* MgSr2S3 (P-3m1), in the unit cell of Ca2MgS3: HSE06 hybrid DFT computed minimum vertical band gap 3.937 eV
* Zn3CdBe3Te7 (R3m): r2SCAN meta-GGA effective mass of electrons 0.17 m0
* Ga2Al2As3Sb (Cmm2), +3% uniaxial strain along [010]: MN15 computed band-gap energy 2.18 eV
* Al2GaTi3 (Cmmm): DFT (PBEsol) incompressibility 123 GPa
* CuAg (P4/mmm): HISS+SOC (remark: without LO-TO splitting) highest Γ-point phonon frequency 186 cm^-1
* NbPd3Zn2 (P4/mmm): r2SCAN meta-GGA phonon-limited basal-plane resistivity at 300 K 15.42 μΩ cm, e-ph resistivity at 300 K (I ∥ c) 14.68 μΩ cm, λ_ep 0.341, electron mean free path at 300 K 10.26 nm
* CdRa2SeO6 (Fm-3m): DFT (PBEsol) (remark: without LO-TO splitting) highest Γ-point phonon frequency 625 cm^-1
* ordered Mg0.2Cd0.8O (I-4): B3LYP computed band-gap energy 1.99 eV
* niobium indium carbide MAX phase (P63/mmc): r2SCAN meta-GGA D_calc 8.196 g/cm³, average nearest-neighbor distance 2.402 Å, lattice constant a 3.182 Å, c-axis lattice parameter 14.45 Å, avg. NN distance at the In site (12 neighbors) 3.111 Å [measured: density 8.3 g/cm³ (theoretical density from lattice parameters), a = 3.17 Å (MAX phase)]
* Zr3WSi3Ge (Pm): HSE06 hybrid DFT near-Fermi-level density of states (DOS, window half-width ≈ 0.2 eV) 0.392 states/eV per atom
* beta-silicon carbide: PET-OMAD-S (machine-learned potential) incompressibility 213 GPa [measured: bulk modulus 224 GPa (β (cubic))]
* RuSi (C2/m): HSE06 hybrid DFT computed band-gap energy 0.00 eV [measured: RuSi (P213): band gap 0.31 eV (activated resistivity)]
* SnSi3 (P3m1), -2% uniaxial strain along [0001]: r²SCANh (remark: doubtful) computed minimum vertical band gap 0.675 eV
* Pd2Nb5Hf (Immm), (100) in-plane biaxial strain of -2%: r2SCAN meta-GGA near-Fermi-level density of states (DOS, window half-width ≈ 0.2 eV) 0.950 states/eV per atom, strain energy 5.444 meV/atom, mean biaxial stress (tension positive) -2.617 GPa
* NbWS2Se2 (Cm): vdW-DF-cx near-Fermi-level density of states (DOS, window half-width ≈ 0.4 eV) 0.401 states/eV per atom
* LaFeO3 (lanthanum ferrite) (Imma): HISS magnetization M 1.00 μB per atom [measured: LaFeO3 (orthorhombic perovskite, Pnma): saturation moment per atom 0.0088 μB (single crystal, in a saturating field, weak ferromagnetic moment of canted antiferromagnet, bulk)]